Task: estimate the Tersoff (force field) result for SiGe (space group Ama2) (+1.6% uniaxial strain along [100]).
Answer: cell volume per atom 21.5 Å³ per atom

Task: estimate the LDA result for monoclinic Pb4SSeTe2 (space group #6).
Answer: calculated electronic band gap 0.60 eV

Q: What does MACE-MPA-0 (machine-learned potential) give for tetragonal Ni3Pt3Fe2 (space group #99) (+1.5% biaxial strain in the (001) plane)?
A: The cell volume per atom is 13.4 Å³ per atom.

Task: estimate the LDA result for tetragonal ZnPbTe2 (space group #115).
Answer: cell volume per atom 34.8 Å³ per atom

Task: estimate the rigid-ion Morse (force field) result for trigonal Zn5MgO6 (space group #156) (-2% biaxial strain in the (0001) plane).
Answer: cell volume per atom 11.5 Å³ per atom

Q: What does MEAM (force field) give for tetragonal CoFeMn (space group #107) (+2.25% shear strain between [100] and [001])?
A: The energy relative to the unstrained structure is 1.395 meV/atom and the shear stress τ is 1.700 GPa.

Task: estimate the PBE result for rhombohedral ZnSiN2 (space group #160) (+0.8% biaxial strain in the (0001) plane).
Answer: energy relative to the unstrained structure 1.403 meV/atom and average in-plane stress (tensile positive) 3.012 GPa

When NiSi (Pnma) is measured, the formation enthalpy is -20.5 kcal/mol (298 K).
Q: What does PBEsol give for CsCl-type NiSi?
A: The E_form is -0.36 eV atom⁻¹.

Task: estimate the r2SCAN result for orthorhombic Mn2RbCsO3 (space group #62).
Answer: largest on-site spin moment 4.230 μ_B

Task: estimate the PBE result for a free-standing 2D crystal of LiF2.
Answer: work function φ 9.85 eV

In experiments on unstrained LiOH (P4/nmm), the volume is 9.08 Å³/atom (diffraction).
Task: estimate the r2SCAN result for rhombohedral LiOH (space group #160) (-4.5% uniaxial strain along [0001]).
Answer: cell volume per atom 7.4 Å³ per atom

As measured, TaBiBa2O6 (R-3) has a band gap of 3.2 eV (film, 40 nm, optical absorption).
Task: estimate the LDA result for orthorhombic TaBiBa2O6 (space group #25) (+1.5% biaxial strain in the (100) plane).
Answer: calculated electronic band gap 1.96 eV

Task: estimate the MACE-MPA-0 (machine-learned potential) result for hexagonal ZrCa3CAs2 (space group #187).
Answer: elastic stiffness coefficient c11 45.82 GPa, elastic stiffness coefficient c12 69.17 GPa, elastic stiffness coefficient c13 45.73 GPa, elastic stiffness coefficient c33 59.65 GPa and elastic stiffness coefficient c44 22.56 GPa

Q: What does PBEsol give for tetragonal TiPbO3?
A: The lowest q = 0 optical phonon frequency ν_opt (minus sign if imaginary) is 89.29 cm-1.

Experiment gives ZrO2 (Fm-3m) at ambient pressure a volume of 10.99 Å³/atom (diffraction).
Q: What does LDA give for cubic ZrO2 (space group Fm-3m) (at 8 GPa)?
A: The cell volume per atom is 10.3 Å³ per atom.

Task: estimate the LDA result for rhombohedral Al4GaAs5 (space group #160) (+1% biaxial strain in the (11-20) plane, other dimensions held).
Answer: calculated direct gap Eg,dir 1.006 eV